Q: What does PET-OMAD-S (machine-learned potential) give for NbC in No. 187?
A: The volume is 11.3 Å³ per atom.
Measurements on NbC (Fm-3m) find a volume of 11.16 Å³/atom (diffraction).

Task: estimate the r²SCAN+rVV10 result for MgCdTe2 in Cm (remark: doubtful: it includes the strain energy of another functional's geometry).
Answer: energy of mixing from CdTe and MgTe in the P63mc structure 2.257 meV/atom